Formula & Space group & System & experiment & Method & Remark & Result \\
\hline
Al$_4$Ga$_2$P$_5$As & Cm & Pb incorporated on the Al sublattice (PbAl) (site 3 of 4), 1 of 12 replaced & - & revTPSS & - & calculated largest eigenvalue gap in the neighborhood of the Fermi level 1.025 eV; calculated energy gap between occupied and unoccupied states 0.000 eV \\
ZnY$_6$GeN$_8$ & P-42m & neutral Zn on the Y site (ZnY) (site 3 of 3), 32-site supercell & - & HSE06 & - & calculated largest eigenvalue gap in the neighborhood of the Fermi level 0.753 eV; calculated energy gap between occupied and unoccupied states 0.000 eV; total spin moment per cell 1 Bohr magnetons; largest atomic spin magnetic moment 0.232 Bohr magnetons \\
Mo$_3$Zn$_2$O$_8$ & P6$_3$mc & Pb incorporated on the Mo sublattice (PbMo), 1 of 6 replaced & undoped Mo3Zn2O8 (P63mc): band gap 1.55 eV (single crystal, photoelectrochemical photocurrent spectrum) & HSE06 & doubtful: this method may have relaxed the cell to another structure than the given one & calculated largest eigenvalue gap in the neighborhood of the Fermi level 0.745 eV; calculated energy gap between occupied and unoccupied states 0.745 eV \\
wurtzite ZnTe & P6$_3$mc & - & ZnTe (P63mc): band gap 2.3 eV (nanostructure, micro-photoluminescence of single nanowires at room temperature) & HSE06 & - & calculated largest eigenvalue gap in the neighborhood of the Fermi level 2.338 eV; calculated energy gap between occupied and unoccupied states 2.338 eV \\
ordered In$_{0.5}$Ga$_{0.5}$AlO$_3$ & R-3 & Ti incorporated on the In sublattice (TiIn), 1 of 4 replaced & - & TASK & doubtful: the run may have ended in a false, metastable or unconverged electronic or spin state & calculated largest eigenvalue gap in the neighborhood of the Fermi level 4.112 eV; calculated energy gap between occupied and unoccupied states 0.000 eV \\
Pb$_2$CsCl$_5$ & Immm & neutral Cl vacancy defect (VCl) (4-fold site), 32-site supercell & undoped Pb2CsCl5 (tetragonal layered, I4/mcm): optical gap 4.27 eV (optical absorption) & DD-r2SCANH & - & calculated largest eigenvalue gap in the neighborhood of the Fermi level 2.712 eV; calculated energy gap between occupied and unoccupied states 2.082 eV; total spin moment per cell 1 Bohr magnetons; largest atomic spin magnetic moment 0.163 Bohr magnetons \\
MnCl$_4$ & C2/c & neutral Cl interstitial (Cl$_{i}$), 30-site supercell & - & HSE06 & - & calculated largest eigenvalue gap in the neighborhood of the Fermi level 1.475 eV; calculated energy gap between occupied and unoccupied states 1.475 eV; total spin moment per cell 19 Bohr magnetons; largest atomic spin magnetic moment 3.750 Bohr magnetons \\
Au$_2$MgF$_8$ & P2$_1$/c & Br incorporated on the F sublattice (BrF) (site 1 of 4), 1 of 32 replaced & - & DD-r2SCANH & - & calculated largest eigenvalue gap in the neighborhood of the Fermi level 5.153 eV; calculated energy gap between occupied and unoccupied states 5.153 eV \\